{"compound": "PdGeSe3", "space_group": "No. 12", "method": "vdW-DF-cx", "cell volume per atom [Å³ per atom]": 24.4}
{"compound": "ordered Ta0.75Nb0.25C", "space_group": "No. 221", "method": "PBEsol", "cell volume per atom [Å³ per atom]": 11.0}
{"compound": "ordered MgS0.2Se0.8", "space_group": "No. 44", "method": "PET-MAD-S 1.6 (machine-learned potential)", "cell volume per atom [Å³ per atom]": 25.6}
{"compound": "Pd2NiSb6", "space_group": "No. 162", "method": "r²SCAN", "cell volume per atom [Å³ per atom]": 23.2}
{"compound": "V12Cr2FeRu", "space_group": "No. 139", "method": "WC", "cell volume per atom [Å³ per atom]": 12.4}
{"compound": "Cd2Nb2O7", "space_group": "C2/m", "method": "WC", "cell volume per atom [Å³ per atom]": 15.4, "measured": "Cd2Nb2O7 (Fd-3m): volume = 12.67 Å³/atom (diffraction)"}
{"compound": "Ni3PdAl4", "space_group": "No. 146", "method": "MACE-MPA-0 (machine-learned potential)", "cell volume per atom [Å³ per atom]": 12.9}
{"compound": "ordered In0.5Ga0.5P", "space_group": "No. 123", "method": "r²SCAN", "cell volume per atom [Å³ per atom]": 18.9}
{"compound": "RbVN2", "space_group": "No. 122", "method": "rMS-RPBEl", "cell volume per atom [Å³ per atom]": 18.1}
{"compound": "Na2CdBr2Cl2", "space_group": "No. 65", "method": "SCAN+rVV10", "cell volume per atom [Å³ per atom]": 25.5}
{"compound": "antiperovskite Ba3SnO", "method": "LDA", "cell volume per atom [Å³ per atom]": 30.5, "measured": "volume = 32.34 Å³/atom (diffraction)"}
{"compound": "NaCu4Se2S2", "space_group": "No. 156", "method": "PBEsol", "cell volume per atom [Å³ per atom]": 17.5}